CoAg intermetallic in R-3m, at 9 GPa by GGA-PBEsol => net magnetic moment μ 0.85 μ_B/atom
W2GeSi3 in Amm2, +3% biaxial strain in the (100) plane by GGA-PBE => near-Fermi-level density of states (DOS, window half-width ≈ 0.2 eV) 0.179 states/eV per atom, energy difference ΔE with respect to the unstrained lattice 37.55 meV/atom, average in-plane normal stress (+ tensile, − compressive) 13.04 GPa
Ge2SSe3, sheet by SevenNet-0 (machine-learned potential) => heat of formation -0.24 eV atom⁻¹
lanthanum manganese tin oxide La2MnSnO6 in Fm-3m, at 10 GPa by GGA-PBE => atomic volume 12.7 A^3/atom
Ta4OsFe2Ir intermetallic in R-3m by r²SCAN => atomic volume 15.4 A^3/atom
wurtzite MgO in P63mc, +0.75% biaxial strain in the (0001) plane by HSE03 => calculated bandgap 4.66 eV [experiment: unstrained MgO (Fm-3m): band gap = 7.8 eV]
AgBiSeTe in R3m by revPBE+D3(BJ) (remark: doubtful: the k-points may have missed a band edge, or a crossing of bands) => electron effective mass m* 0.34 m0
Ag3CuIn8 in C222, -1.5% biaxial strain in the (001) plane by r²SCAN => lattice parameter a 5.451 Å, b-axis lattice constant 9.539 Å, lattice parameter c 9.795 Å, D_calc 8.515 g/cm3, mean nearest-neighbor separation 2.833 Å, smallest first-neighbour distance of indium 2.870 Å
tetragonal Sr2MgWO6, +1% biaxial strain in the (001) plane by GGA-PBEsol => energy difference ΔE with respect to the unstrained lattice 1.649 meV/atom, average in-plane normal stress (+ tensile, − compressive) 2.368 GPa
hafnium nickel silicide HfNiSi in F-43m, -0.75% biaxial strain in the (001) plane by PET-OMat-S (machine-learned potential) => energy difference ΔE with respect to the unstrained lattice 1.891 meV/atom, average in-plane normal stress (+ tensile, − compressive) -2.522 GPa
Mn2Ni2N in Cmmm, at 3 GPa by GGA-PBE => calculated bandgap 0.00 eV
PbSiCSn in Pmm2 by MS2 => calculated bandgap 0.00 eV
FeNi2Ge in P4/mmm, -2% biaxial strain in the (001) plane by GGA-PBE (remark: not the ground state) => near-Fermi-level density of states (DOS, window half-width ≈ 0.2 eV) 0.698 states/eV per atom, ⟨vF⟩ 2.151 10⁵ m/s, DOS spin polarization near EF -54.95 %, maximum site-projected spin moment 2.108 Bohr magnetons, energy difference ΔE with respect to the unstrained lattice 8.480 meV/atom, average in-plane normal stress (+ tensile, − compressive) -5.981 GPa
zinc oxide ZnO, ultrathin sheet by r²SCAN => electron affinity χ 3.03 eV
BaSrFeBiO6 in F-43m, at 6 GPa by SevenNet-0 (machine-learned potential) (remark: not the ground state) => atomic volume 13.7 A^3/atom
TiSiN2O in Cm by GGA-PBEsol => heat of formation -1.74 eV atom⁻¹
manganese bromide MnBr2 in P-3m1 by rev-vdW-DF2 (remark: not the ground state) => elastic constant C44 6.16 GPa, maximum site-projected spin moment 4.404 Bohr magnetons, Hill-averaged Poisson ratio 0.279 [experiment: ordered moment = 5 μB (CdI2 type, for Mn)]
indium lead rhenium oxide InPb2ReO6 in Fm-3m by GGA-PBEsol => atomic volume 13.5 A^3/atom
cadmium manganese oxide CdMnO3 in I4/mcm by GGA-PBEsol => calculated smallest direct gap 0.229 eV
scandium indium aluminum nitride ScInAl2N4 in P3m1 by LDA => D_calc 4.536 g/cm3, mean nearest-neighbor separation 1.950 Å, lattice parameter a 3.285 Å, lattice parameter c 21.14 Å, mean In-site bond distance (CN = 4) 2.096 Å
layered Li2MnO3 in C2/m by HSE03 => net magnetic moment μ 0.00 μ_B/atom
tin nitride Sn3N4 in I-43d by r²SCAN => energy per atom referenced to the P31c structure 12.90 meV/atom
vanadium niobium carbide VNbC2 in P-6m2, on the lattice of TaNbC2 by GGA-PBEsol => lowest optical-branch frequency at the BZ center (negative for an imaginary mode) 240.3 cm⁻¹
Fe4CoPtNi2 in P4/mmm by GGA-PBE => atomic volume 12.3 A^3/atom